Simulation summary

Sn2Cu2Ca [P4/nmm] by revTPSS (remark: doubtful: it includes the strain energy of another functional's geometry) -> relative energy E_rel (reference: C2/m structure) 35.85 meV per atom
Li3Ge [Fm-3m] by DFT-HSE06 (remark: doubtful: it includes the strain energy of another functional's geometry) -> ΔEf -0.3 eV per atom
SeS [P1], at p = 3 GPa by HSE06+D3 -> volume per atom 23 Å³ per atom
GaNaPH [P6_3mc] by DFT-PBEsol -> volume per atom 17 Å³ per atom
MgCaO4 [P2_1/c], P-1 configuration, 67% heteroatomic pairs by MACE-MPA-0 (machine-learned potential) -> ΔE relative to the P21/c configuration 0.001 meV per atom
CdSbSe2I [C2/m] by DFT-PBEsol -> volume per atom 28 Å³ per atom
half-Heusler NiTiGe, +0.8% strain applied along the [111] axis by DFT-HSE06 -> effective mass of electrons 0.64 m_0
FeCo2Ni [I-4m2], +0.8% biaxial strain in the (001) plane by DFT-r2SCAN -> net spin moment 1.8 μB per atom
ZrScNO2 [I2_12_12_1] by DFT-PBEsol -> volume per atom 12 Å³ per atom
GaAlO3 [C2/c], under biaxial strain of -0.8% in the (001) plane by DD-r2SCANH -> computed smallest valence-to-conduction band gap at the same k-point 6.601 eV [experimental value: GaAlO3 (alloy, R-3c): band gap 6.45 eV (film, XPS energy-loss onset)]
GeH4 [C2/c] by mTASK -> strong-absorption onset (α = 10 μm⁻¹) 4.954 eV, power reflection coefficient at 589 nm 7.203 %, real refractive index (589 nm) 1.734, imaginary part of the refractive index at 589 nm 0.000, real refractive index (193 nm) 1.789, imaginary part of the refractive index at 193 nm 0.808
CoRu3Mn [I4mm] by DFT-PBEsol (remark: not the ground state) -> ΔEf 0.1 eV per atom